Simulation summary

At the r²SCAN level, chalcopyrite silver gallium ditelluride shows a cell volume per atom of 31 Å³ per atom. As measured, it has a volume of 29.51 Å³/atom (diffraction).
At the PET-OMat-S (machine-learned potential) level, YScInN<sub>3</sub> [P-3m1, No. 164] (P-3m1 order with 33% unlike pairs) shows a K<sub>0</sub> of 163 GPa.
At the BLYP level, alpha-trigermanium tetranitride (remark: doubtful) shows a harmonic mean of the directional hole effective masses of 1.488 m_e.
According to HSE06, ordered W<sub>0.5</sub>Mo<sub>0.5</sub>Te<sub>2</sub> [P-6m2, No. 187] (+4.5% biaxial strain in the (0001) plane, other dimensions held) has a calculated band gap of 0.7 eV.
At the LAK level, Nb<sub>3</sub>Mo<sub>3</sub>C<sub>4</sub> [P4mm, No. 99] (at 7.5 GPa) shows a DOS near E<sub>F</sub> (about ±0.2 eV) of 0.444 states/eV per atom.
According to EAM (force field), Co<sub>2</sub>TiAg [Pmm2, No. 25] (remark: doubtful: it relaxed to a cell whose proportions differ from the given one's by over 8%; without LO-TO splitting) has an ω<sub>max</sub>(Γ) of 296 cm^-1.
According to PBEsol, CoAl2Ni [Cm] has a formation enthalpy of -0.5 eV per atom.
According to revPBE, NaLiNb<sub>2</sub>O<sub>6</sub> [R3, No. 146] (at 4 GPa) has a calculated band gap of 3.2 eV.
At the PET-OMat-S (machine-learned potential) level, Cd<sub>2</sub>Zn<sub>8</sub>S<sub>8</sub>TeSe [Pm, No. 6] (-1.5% uniaxial strain along [100]) shows a strain energy of 1.117 meV atom⁻¹ and a σ (uniaxial, tension positive) of -1.046 GPa.
At the LAK level, BaCaZr<sub>2</sub>O<sub>6</sub> [P4/mmm, No. 123] shows a formation enthalpy of -3.6 eV per atom.
At the MACE-MPA-0 (machine-learned potential) level, PNbS<sub>4</sub> [I-4, No. 82] (remark: without LO-TO splitting) shows an ω<sub>max</sub>(Γ) of 315 cm^-1.
According to r2SCAN+D3(BJ), CaMgCd<sub>2</sub>Cl<sub>8</sub> [P2/m, No. 10] (remark: doubtful) has a harmonic mean of the directional hole effective masses of 1.603 m_e.